Simulation summary

- tetragonal Zr3GeO8 in No. 121, [100] axis strained uniaxially by +1%: SevenNet-l3i5+D3(BJ) (machine-learned potential) energy relative to the unstrained cell 0.658 meV/atom, uniaxial stress, positive in tension 1.997 GPa
- Ru2CoNiSi8 in P4mm, at 6 GPa: GGA-PBE density of states within about 0.4 eV of the Fermi level 0.394 states/eV per atom
- trigonal PbSi3C3Sn in No. 156: rev-vdW-DF2 (remark: doubtful) density of states within about 0.2 eV of the Fermi level 0.207 states/eV per atom
- La2RuAlO6 in P4/mmm, at 12 GPa: DFT-LDA volume 10.6 Å³/atom
- chalcopyrite MgSiN2 in I-42d, +1% uniaxial strain along [110]: GGA-PBEsol lowest optical phonon at the zone centre (negative if imaginary) 285.7 cm⁻¹
- orthorhombic Cs2Tl2Br3Cl3 in No. 42: GGA-PBEsol electron effective mass 0.22 m_e
- cubic NaCaNbBiO6 in No. 216: revPBE (remark: doubtful: it includes the strain energy of another functional's geometry) formation energy -1.87 eV/atom
- CdHgSSe in P3m1: DFT-LDA formation energy -0.46 eV/atom
- 1T-SnSe2 in No. 164, -1% (0001) biaxial strain: DFT-LDA volume 24.5 Å³/atom [measured: unstrained SnSe2 (P-3m1): volume = 25.74 Å³/atom (diffraction)]
- Ga5AlN6 in P31m, -0.75% biaxial strain in the (0001) plane: GGA-PBE (remark: without LO-TO splitting) highest zone-center phonon 683 cm-1
- rhombohedral Mg2Mn3AlSe8 in No. 166, +2% (11-20) biaxial strain: GGA-PBEsol lattice constant a 7.641 Å, lattice constant c 18.93 Å, density 4.631 g/cm³, mean distance to the nearest neighbour 2.558 Å, shortest distance from Mn to its first shell of neighbours 2.552 Å, longest distance from Mn to its first shell of neighbours 2.585 Å
- rhombohedral LuGa2AlSe6 in No. 146: r²SCAN volume 22.9 Å³/atom
- C40 CrSi2, [0001] axis strained uniaxially by -1.2%: optB88-vdW hole mass (harmonic mean over directions) 1.105 m_e [measured: unstrained CrSi2 (C40, P6222): hole mass = 3.2 m_e (density-of-states)]
- orthorhombic CrTiZrN3 in No. 44, +2% (001) biaxial strain, out-of-plane dimension fixed: SevenNet-0 (machine-learned potential) energy relative to the unstrained cell 15.21 meV/atom, mean in-plane stress, positive in tension 11.32 GPa
- trigonal ordered CdS0.5Se0.5 in No. 156: PBE+D3(BJ) lowest optical phonon at the zone centre (negative if imaginary) 33.00 cm⁻¹
- InGaAsSb in Pmm2, +2.4% uniaxial strain along [100]: GGA-PBE volume 30.2 Å³/atom
- rhombohedral Ni4PdCuSn2 in No. 166: PET-OMat-S (machine-learned potential) volume 13.7 Å³/atom
- tetragonal MnCoPd3Ni3 in No. 115, uniaxial ε_[001] = +2%, ε⊥ = 0: GGA-PBEsol magnetic moment 1.08 μB/atom
- pyrochlore-type In2Si2O7, P = 6 GPa: r²SCAN hole mass (harmonic mean over directions) 1.594 m_e
- orthorhombic Sc2ZrAs2Se2 in No. 47: DFT-LDA volume 21.2 Å³/atom
- face-centered cubic Ti: PET-OMat-S (machine-learned potential) bulk modulus 85 GPa [measured: Ti (hexagonal, P63/mmc): bulk modulus = 105 GPa]
- tetragonal CaTaB4C4 in No. 83: MACE-MPA-0 (machine-learned potential) volume 9.0 Å³/atom
- monoclinic MnFePd3Co3 in No. 10: GGA-PBEsol shortest distance from Fe to its first shell of neighbours 2.595 Å, longest distance from Fe to its first shell of neighbours 2.625 Å
- tetragonal YTaO4 in No. 115: MACE-MPA-0 (machine-learned potential) volume 11.7 Å³/atom [measured: YTaO4 (P2/c): volume = 12.25 Å³/atom (diffraction)]